At the PBEsol level, NaAg2Bi3ZrS8 in No. 12 shows an energy of formation of -0.65 eV/atom.

At the HSE06+D3(BJ) level, Bi substituting for Sn (site 2 of 2) in ZrTiSn2Se8 in P3m1 (1 in 6) shows a calculated widest gap near the Fermi level of 0.295 eV and a calculated gap between filled and empty levels of 0.000 eV.

According to PBEsol, D019 Fe3Ga in No. 194 has a density of states within about 0.4 eV of the Fermi level of 0.831 states/eV per atom, a spin polarisation near the Fermi level of -1.26 % and a largest spin moment on one atom of 2.171 μB. In experiments on Fe3Ga (Fm-3m), the ordered moment is 2.5 μB (for Fe).

At the PBEsol level, the InB2P2As(11-20) surface in No. 156 (d_slab = 3.5 Å) shows a calculated smallest direct gap of 1.284 eV.